Simulation summary

In the lab, In4Ba5Te4S7 (Imm2) shows a = 4.376, b = 39.11, c = 7.345 Å (293 K, diffraction, on the paper's own axes). We ran r2SCAN+D3 on In4Ba5Te4S7 (Imm2, orthorhombic) and found that its lattice constant a is 4.390 Å, its lattice constant b is 39.139 Å and its lattice constant c is 7.370 Å. As measured, Ga4Bi2O9 (Pbam) has a = 7.46, b = 8.058, c = 5.747 Å (293 K, diffraction, on the paper's own axes). We ran r2SCAN+D3 on Ga4Bi2O9 (Pbam, orthorhombic) and found that its lattice constant a is 7.921 Å, its lattice constant b is 8.280 Å and its lattice constant c is 5.888 Å. In the lab, ZrO2 (Fm-3m) shows a = 5.08 Å (fluorite). We ran rev-vdW-DF2 on fluorite zirconia and found that its lattice constant a is 5.095 Å. In experiments on LaRhO3 (Pnma), a = 3.94 Å (perovskite type, on the paper's own axes). When perovskite lanthanum rhodate is calculated with optB88-vdW, the lattice constant a is 5.832 Å, the lattice constant b is 7.919 Å and the lattice constant c is 5.507 Å. When Sn2Fe3 (R-3m) is measured, a = 5.34, c = 19.8 Å. We ran revPBE on kagome Sn2Fe3 and found that its lattice constant a is 5.365 Å and its lattice constant c is 19.979 Å. Measurements on Fe2GeO4 (Fd-3m) find a = 8.405 Å (8 K, synchrotron X-ray powder diffraction). We ran AM05 on brunogeierite (iron orthogermanate) and found that its lattice constant a is 8.343 Å. Experimentally, Al2Co3Si3O12 (Ia-3d) has a = 11.46 Å (diffraction). When Al2Co3Si3O12 (Ia-3d, cubic) is calculated with PBE, the lattice constant a is 11.556 Å. In experiments on Sc2ZnS4 (Fd-3m), a = 10.483 Å (spinel). We ran BLYP on spinel Sc2ZnS4 and found that its lattice constant a is 10.703 Å. Experiment gives AlIr (Pm-3m) a = 2.988 Å (B2, Ir-rich, nominal 49 at.% Al, ingot alloy, XRD). We ran PBEsol on B2 AlIr and found that its lattice constant a is 2.989 Å. Experiment gives AgAlSe2 (I-42d) a = 5.968, c = 10.77 Å (chalcopyrite, 298 K). When chalcopyrite silver aluminum selenide (I-42d, tetragonal) is calculated with vdW-DF-cx, the lattice constant a is 5.961 Å and the lattice constant c is 10.962 Å. As measured, HgTe (F-43m) has a = 6.453 Å (zincblende, 300 K). We ran optB86b-vdW on mercury telluride (HgTe) (F-43m, cubic) and found that its lattice constant a is 6.579 Å. Experiment gives Zn2CaP2 (P-3m1) a = 4.038, c = 6.836 Å (trigonal P-3m1 Zintl phase, powder X-ray diffraction refinement). We ran r2SCAN on Zn2CaP2 (P-3m1, trigonal) and found that its lattice constant a is 4.012 Å and its lattice constant c is 6.811 Å. Measurements on IrSi3 (P63mc) find a = 4.354, c = 6.628 Å (hexagonal). We ran r2SCANh on iridium trisilicide (IrSi3) (P63mc, hexagonal) and found that its lattice constant a is 4.716 Å and its lattice constant c is 6.385 Å. When ZrSiS (P4/nmm) is measured, a = 3.545, c = 8.058 Å (tetragonal PbFCl type, single crystal, 293 K, single-crystal X-ray diffraction). We ran optB88-vdW on zirconium silicon sulfide (ZrSiS) (P4/nmm, tetragonal) and found that its lattice constant a is 3.569 Å and its lattice constant c is 8.124 Å. In experiments on Mn2CaO4 (Pbcm), a = 3.159, b = 9.996, c = 9.678 Å (300 K, diffraction, on the paper's own axes). When marokite (Mn2CaO4) is calculated with rev-vdW-DF2, the lattice constant a is 3.174 Å, the lattice constant b is 9.898 Å and the lattice constant c is 9.663 Å. As measured, ScPO4 (I41/amd) has a = 6.573, c = 5.792 Å (powder X-ray diffraction). We ran MS2 on xenotime-type scandium phosphate and found that its lattice constant a is 6.600 Å and its lattice constant c is 5.778 Å. As measured, VAgRb2S4 (Fddd) has a = 5.82, b = 13.359, c = 23.184 Å (diffraction, on the paper's own axes). We ran optB88-vdW on VAgRb2S4 (Fddd, orthorhombic) and found that its lattice constant a is 5.820 Å, its lattice constant b is 13.302 Å and its lattice constant c is 22.974 Å. When Al (Fm-3m) is measured, a = 4.04 Å (fcc, 298 K). When aluminum (Al) is calculated with rVV10, the lattice constant a is 4.031 Å. Experiment gives Mo3Mn2O8 (P63mc) a = 5.795 Å (Zn2Mo3O8 type, hexagonal). We ran revPBE+D3 on iseite (Mo3Mn2O8) (remark: D3 may have made this false) and found that its lattice constant a is 5.789 Å and its lattice constant c is 10.134 Å. When InSe (R3m) is measured, a = 4, c = 24.946 Å (γ-3R, single crystal). We ran PBEsol on gamma-indium monoselenide and found that its lattice constant a is 4.008 Å and its lattice constant c is 25.295 Å. Measurements on ZnCr2O4 (Fd-3m) find a = 8.327 Å (spinel, X-ray diffraction). We ran r2SCAN+rVV10 on zincochromite (zinc chromite) and found that its lattice constant a is 8.294 Å. When Cu3SbSe4 (I-42m) is measured, a = 5.654 Å. We ran LDA on famatinite-type Cu3SbSe4 and found that its lattice constant a is 5.568 Å and its lattice constant c is 11.052 Å. We ran HSE06 on ZnCs2Ge3S8 (P21/c, monoclinic) (remark: it relaxed far from the starting structure) and found that its lattice constant a is 7.379 Å, its lattice constant b is 17.098 Å, its lattice constant c is 15.828 Å and its cell angle β is 122.03 degrees. When Ba2V4Te3O18 (C2/c) is calculated with vdW-DF3-opt2, the lattice constant a is 19.918 Å, the lattice constant b is 5.547 Å, the lattice constant c is 14.729 Å and the cell angle β is 98.97 degrees. In experiments on CdDyCsSe3 (Cmcm), a = 4.242, b = 15.827, c = 11.083 Å (153 K, diffraction, on the paper's own axes). We ran PBE on CdDyCsSe3 (Cmcm, orthorhombic) and found that its lattice constant a is 4.299 Å, its lattice constant b is 16.366 Å and its lattice constant c is 11.195 Å. Measurements on K2Si4O9 (P63/m) find a = 6.612, c = 9.51 Å (diffraction). We ran BLYP on wadeite-type potassium tetrasilicate and found that its lattice constant a is 6.765 Å and its lattice constant c is 9.672 Å. Experiment gives Fe2B2O5 (P-1) a = 3.231, b = 6.157, c = 9.355 Å (single crystal, single-crystal diffraction, on the paper's own axes). We ran optB88-vdW on iron pyroborate (Fe2B2O5) (P-1, triclinic) and found that its lattice constant a is 3.126 Å, its lattice constant b is 6.482 Å, its lattice constant c is 8.899 Å, its cell angle α is 102.71 degrees, its cell angle β is 88.05 degrees and its cell angle γ is 94.62 degrees. In the lab, SnTiCo2 (Fm-3m) shows a = 6.077 Å (Heusler). When Heusler SnTiCo2 (Fm-3m, cubic) is calculated with HSEsol, the lattice constant a is 6.018 Å. In the lab, NbC (Fm-3m) shows a = 4.47 Å (face centered cubic). We ran optB88-vdW on rock-salt NbC (Fm-3m) and found that its lattice constant a is 4.492 Å. As measured, CuRh2S4 (Fd-3m) has a = 9.72 Å (spinel). When spinel CuRh2S4 (Fd-3m) is calculated with PBE+D3, the lattice constant a is 9.749 Å. Measurements on GaN (P63mc) find a = 3.19, c = 5.177 Å (hexagonal, polycrystal, powder X-ray diffraction). We ran PBEsol on gallium nitride (GaN) and found that its lattice constant a is 3.187 Å and its lattice constant c is 5.191 Å. When Pb2Pd (I4/mcm) is measured, a = 6.865, c = 5.844 Å (C16). When Pb2Pd (I4/mcm, tetragonal) is calculated with HSEsol, the lattice constant a is 6.776 Å and the lattice constant c is 5.910 Å.